Simulation summary

Task: estimate the GGA-PBEsol result for InGaP2 [Cm].
Answer: volume per atom 23 Å³/atom

Q: What does GGA-PBE give for hexagonal Na3Sb [P63/mmc]?
A: The volume per atom is 30 Å³/atom.
As measured, it has a volume of 29.48 Å³/atom (diffraction).

Task: estimate the r²SCAN result for Sn5Pb3S2Se2Te4 [P1, No. 1].
Answer: volume per atom 30 Å³/atom

Task: estimate the LDA result for CsKSBr3I3 [R3m].
Answer: volume per atom 33 Å³/atom

Task: estimate the GGA-PBEsol result for zinc-blende SiGe [F-43m].
Answer: volume per atom 21 Å³/atom

Q: What does GGA-PBE give for Nb2AsP [Imm2, No. 44]?
A: The volume per atom is 17 Å³/atom.

Task: estimate the GGA-PBEsol result for hexagonal cadmium(II) telluride.
Answer: volume per atom 34 Å³/atom
In experiments on CdTe (F-43m), the volume is 34.01 Å³/atom (diffraction).

Q: What does MACE-MPA-0 (machine-learned potential) give for D022 NbAl3 [I4/mmm]?
A: The volume per atom is 15 Å³/atom.

Q: What does GGA-PBEsol give for Mg5ZnS2Se3Te [Pm, No. 6]?
A: The volume per atom is 25 Å³/atom.

Task: estimate the PET-MAD-S 1.6 (machine-learned potential) result for GaAlS3 [R-3, No. 148].
Answer: volume per atom 18 Å³/atom

Task: estimate the MACE-MPA-0 (machine-learned potential) result for Y2PBr3 [P4/mmm, No. 123].
Answer: volume per atom 30 Å³/atom

Q: What does PET-OMat-S+D3(BJ) (machine-learned potential) give for orthorhombic zinc monoantimonide?
A: The volume per atom is 24 Å³/atom.
Experimentally, it has a volume of 24.41 Å³/atom (diffraction).